Calculated properties

crystal, symmetry, system, theory, result, measured
LaYCu2Si2, P-3m1, -, DFT-PBEsol, a 4.143 Å; c lattice constant 7.777 Å; mass density 5.904 g/cm³; mean nearest-neighbour (NN) spacing 2.618 Å, -
C₅H₁₁NO₂, No. 14, pressurized to 4 GPa, r2SCAN+D3(BJ), a 4.947 Å; b lattice parameter 8.445 Å; c lattice constant 12.64 Å; mass density 1.505 g/cm³; mean nearest-neighbour (NN) spacing 1.123 Å; shortest center-to-vertex distance in the N coordination polyhedron 1.011 Å, -
NiAs-type AlAs, No. 194, -, DFT (r2SCAN), a 3.761 Å; c lattice constant 5.901 Å; mass density 4.681 g/cm³; mean nearest-neighbour (NN) spacing 2.625 Å; shortest center-to-vertex distance in the As coordination polyhedron 2.625 Å; longest As–neighbour distance in the first coordination sphere 2.625 Å, AlAs (phase not stated): density = 3760 kg/m³ (4 K)
TaNb₂Cr₂N₅, No. 44, -, DFT (r2SCAN), a 3.046 Å; b lattice parameter 4.280 Å; c lattice constant 15.47 Å; mass density 8.904 g/cm³; mean nearest-neighbour (NN) spacing 2.129 Å; shortest center-to-vertex distance in the Cr coordination polyhedron 2.106 Å, -
ZrSnTe4, Cmc21, +0.75% uniaxial strain along [010], HSE06+D3, a 4.054 Å; b lattice parameter 16.75 Å; c lattice constant 11.35 Å; mass density 6.210 g/cm³; mean nearest-neighbour (NN) spacing 2.815 Å; shortest center-to-vertex distance in the Te coordination polyhedron 2.715 Å, -
Mg₃WPd₁₂, No. 123, pressurized to 6 GPa, DFT (r2SCAN), a 3.871 Å; c lattice constant 15.63 Å; mass density 10.88 g/cm³; mean nearest-neighbour (NN) spacing 2.716 Å; shortest center-to-vertex distance in the W coordination polyhedron 2.696 Å; longest W–neighbour distance in the first coordination sphere 2.737 Å, -
Ca2Ti2SnO8, C2/m, -1.5% uniaxial strain along [001], hybrid DFT (HSE06), a 11.30 Å; b lattice parameter 6.123 Å; c lattice constant 5.152 Å; mass density 4.220 g/cm³; mean nearest-neighbour (NN) spacing 1.997 Å; shortest center-to-vertex distance in the Ti coordination polyhedron 1.883 Å, -
PdAu8, I4/mmm, -, DFT (r2SCAN), a 8.685 Å; c lattice constant 4.113 Å; mass density 18.01 g/cm³; mean nearest-neighbour (NN) spacing 2.872 Å, -
Ti2Co3NiAl10, Amm2, +1.6% uniaxial strain along [010], DFT (r2SCAN), a 5.489 Å; b lattice parameter 5.582 Å; c lattice constant 14.27 Å; mass density 4.566 g/cm³; mean nearest-neighbour (NN) spacing 2.476 Å; shortest center-to-vertex distance in the Al coordination polyhedron 2.384 Å, -
ordered GeS₀.₂₅Te₀.₇₅, No. 160, ε_biax = +0.5% in the (0001) plane, hybrid DFT (HSE06), a 8.238 Å; c lattice constant 10.79 Å; mass density 5.539 g/cm³; mean nearest-neighbour (NN) spacing 2.629 Å; shortest center-to-vertex distance in the Ge coordination polyhedron 2.458 Å; longest Ge–neighbour distance in the first coordination sphere 3.186 Å, -
Sc8C2N2Se3S, C2/m, -3% biaxial strain in the (001) plane, DFT (r2SCAN), a 11.62 Å; b lattice parameter 6.718 Å; c lattice constant 7.254 Å; mass density 4.721 g/cm³; mean nearest-neighbour (NN) spacing 2.379 Å; shortest center-to-vertex distance in the N coordination polyhedron 2.283 Å, -
V₆Cr₂Mo₃In, No. 71, pressurized to 6 GPa, DFT (r2SCAN), a 4.264 Å; b lattice parameter 6.056 Å; c lattice constant 12.68 Å; mass density 8.241 g/cm³; mean nearest-neighbour (NN) spacing 2.539 Å; shortest center-to-vertex distance in the Mo coordination polyhedron 2.518 Å, -
Cu3Ni3Sn2, Pm, +2.4% biaxial strain in the (010) plane, DFT (r2SCAN), a 4.795 Å; b lattice parameter 4.191 Å; c lattice constant 5.393 Å; mass density 9.257 g/cm³; mean nearest-neighbour (NN) spacing 2.580 Å; shortest center-to-vertex distance in the Cu coordination polyhedron 2.542 Å, -
Cs2U2O7, C2/m, -, DFT (r2SCAN), a 14.58 Å; b lattice parameter 4.338 Å; c lattice constant 7.554 Å; mass density 6.480 g/cm³; mean nearest-neighbour (NN) spacing 2.153 Å; angle between the a and c axes of the conventional cell 113.6 deg, -
CCl₂F₃I, No. 64, uniaxial strain ε = +2.4% along [001], r2SCAN+D3(BJ), a 6.851 Å; b lattice parameter 7.956 Å; c lattice constant 21.85 Å; mass density 2.976 g/cm³; mean nearest-neighbour (NN) spacing 1.782 Å; shortest center-to-vertex distance in the F coordination polyhedron 1.311 Å, -
CsAgC₂, No. 131, -, hybrid DFT (HSE06), a 5.295 Å; mass density 3.504 g/cm³; mean nearest-neighbour (NN) spacing 2.006 Å, a = 5.247 Å